{"formula": "W4Se7Te", "sg": "P3m1", "case": "neutral Se vacancy (site 6 of 7), 36-atom cell, from the pure elements", "xc": "rev-vdW-DF2", "formation energy [eV]": 3.21}
{"formula": "TaSnSe₄", "case": "2D sheet", "xc": "PBE", "work function [eV]": 5.22}
{"formula": "K2CuAs", "sg": "Cmcm", "case": "(010) surface, 7.6 Å film", "xc": "PBE+D3", "work function [eV]": 0.54}
{"formula": "Li₂CdSiGe₂", "sg": "R3m, no. 160", "xc": "PBE", "lattice constant a [Å]": 4.347, "lattice constant c [Å]": 21.24}
{"formula": "GaGeTe", "case": "neutral tellurium-on-germanium antisite defect in a sheet, 24-atom cell, from the pure elements", "xc": "RPBE", "remark": "doubtful: it includes the strain energy of another functional's geometry", "formation energy [eV]": 1.41}
{"formula": "Li₈PNH₂", "sg": "I-4, no. 82", "xc": "vdW-DF2", "hole mass (harmonic mean over directions) [m_e]": 1.956, "shear modulus (Hill average) [GPa]": 22.65, "Young's modulus (Hill average) [GPa]": 56.07, "highest zone-centre vibration of the computed cell [cm⁻¹]": 912.4, "energy of mixing from Li4NH and Li4PH in the I41/a structure [meV/atom]": 25.81, "Poisson's ratio (Hill average)": 0.238}
{"formula": "Rh2Ni3Al10", "sg": "P4/mmm", "xc": "PBEsol", "lattice constant a [Å]": 4.170, "lattice constant c [Å]": 13.45}
{"formula": "rocksalt BaSe(001) surface", "sg": "Fm-3m, no. 225", "case": "6.6 Å film", "experiment": "BaSe (cubic, Fm-3m): electron affinity = 0.95 eV (298 K)", "xc": "WC", "electron affinity [eV]": 2.14}
{"formula": "ScInN₂", "sg": "C2/m, no. 12", "xc": "PBEsol", "lowest optical phonon at the zone centre (negative if imaginary) [cm⁻¹]": 124.6}
{"formula": "MoP", "sg": "P3m1, no. 156", "case": "arsenic at the phosphorus position, 1 in 18", "xc": "PET-OMAD-S (machine-learned potential)", "substitution energy [eV]": 1.06}
{"formula": "gamma-MoNi₃(100) surface", "case": "4.2 Å film", "xc": "r2SCAN", "work function [eV]": 5.06}
{"formula": "CuPt-ordered InGaAs2", "sg": "R3m", "case": "(11-20) surface, 8.3 Å film", "experiment": "Ga0.5In0.5As (alloy, F-43m): band gap = 0.72 eV (polycrystal, 300 K, direct, n = 5e16 to 2.5e18 cm-3, photoconductivity)", "xc": "SCAN", "computed smallest direct gap [eV]": 1.248}
{"formula": "BaPbTi₂O₆", "sg": "I4mm, no. 107", "case": "neutral lithium interstitial, 30-atom cell", "xc": "PBEsol", "remark": "doubtful", "net spin moment of the cell [μB]": 0.004, "largest spin moment on one atom [μB]": 0.077}
{"formula": "In₂BAs₃", "sg": "P3m1, no. 156", "xc": "PBEsol", "formation energy [eV per atom]": 0.18}
{"formula": "fcc In(001) surface", "case": "12.0 Å film", "xc": "PBE", "mean distance to the nearest neighbour [Å]": 3.371, "distance between the film's outermost nuclei [Å]": 9.603, "shortest distance between two atoms [Å]": 3.371}
{"formula": "rutile VO2", "sg": "P42/mnm", "case": "(001) surface, 7.1 Å film", "xc": "PBE", "density of states within about 0.2 eV of the Fermi level [states/eV per atom]": 0.453, "spin polarisation near the Fermi level [%]": 95.09, "largest spin moment on one atom [μB]": 0.740}
{"formula": "GaP(110) surface", "case": "15.6 Å film", "experiment": "ionisation energy = 6.01 eV ((110) face)", "xc": "PBEsol", "ionization energy [eV]": 5.17}
{"formula": "Ga₂NAs", "sg": "P3m1, no. 156", "xc": "PET-MAD-S 1.6 (machine-learned potential)", "volume [Å³ per atom]": 16.7}
{"formula": "MoN", "sg": "P6₃/mmc, no. 194", "case": "neutral nitrogen monovacancy, 32-atom cell, N-rich", "xc": "LDA", "remark": "doubtful: it includes the strain energy of another functional's geometry", "formation energy [eV]": 2.67}
{"formula": "BiSbSe₃", "sg": "R3m, no. 160", "case": "2D sheet, 1 layer", "xc": "r²SCAN+rVV10", "remark": "doubtful", "ionization energy [eV]": 5.83}
{"formula": "WMoSTe₃", "sg": "P3m1, no. 156", "case": "indium at the molybdenum position, 1 in 4", "xc": "PBEsol", "remark": "doubtful: the moment doesn't fit the electron count, so bands are partly filled on this k-mesh", "net spin moment of the cell [μB]": 0.780, "largest spin moment on one atom [μB]": 0.093}
{"formula": "ZrTi₃N₄", "sg": "C2/m, no. 12", "xc": "PBEsol", "formation energy [eV per atom]": -1.92}
{"formula": "PtNiCu₂(010) surface", "sg": "Cm, no. 8", "case": "4.0 Å film", "xc": "BLYP", "computed band gap [eV]": 0.00}
{"formula": "Ta₂BP", "case": "(11-20)-oriented film, about 8 Å thick (on the ordered crystal's own axes), with C for the outermost B", "xc": "PBEsol", "density of states within about 0.2 eV of the Fermi level [states/eV per atom]": 0.547}
{"formula": "SnSi₃O₈", "sg": "C2/m, no. 12", "case": "antimony at the silicon position (site 1 of 2), 1 in 9", "xc": "MACE-MPA-0 (machine-learned potential)", "substitution energy [eV]": 4.99}
{"formula": "Ca₂SeTe(11-20) surface", "sg": "R3m, no. 160", "case": "7.1 Å film", "xc": "WC", "computed smallest direct gap [eV]": 2.228}
{"formula": "MoPt2-type VNi₂", "experiment": "a = 2.559, b = 3.549, c = 7.641 Å (diffraction, on the paper's own axes)", "xc": "PBEsol", "lattice constant a [Å]": 2.495, "lattice constant b [Å]": 3.521, "lattice constant c [Å]": 7.503, "density [g/cm³]": 8.479, "mean distance to the nearest neighbour [Å]": 2.487, "shortest distance between two atoms [Å]": 2.485}
{"formula": "GaAlP₂", "sg": "P3m1, no. 156", "case": "silicon at the phosphorus position (next to 3 Al and 1 Ga), 1 in 18", "xc": "LDA", "remark": "doubtful", "net spin moment of the cell [μB]": 0.347, "largest spin moment on one atom [μB]": 0.115}
{"formula": "InGaCdO₄", "sg": "R3m, no. 160", "xc": "MACE-MPA-0+D3(BJ) (machine-learned potential)", "volume [Å³ per atom]": 13.1}
{"formula": "GeSi13", "sg": "R3m", "case": "neutral Si vacancy (site 10 of 13), 42-atom cell, Si-rich", "xc": "PBEsol", "remark": "doubtful: it includes the strain energy of another functional's geometry", "formation energy [eV]": 3.51}
{"formula": "ZnSn2O5", "sg": "Cmcm", "xc": "MACE-MPA-0+D3(BJ) (machine-learned potential)", "formation energy [eV per atom]": -1.76}
{"formula": "HfZr2CN2", "sg": "Immm", "xc": "r²SCAN+rVV10", "density of states within about 0.2 eV of the Fermi level [states/eV per atom]": 0.256}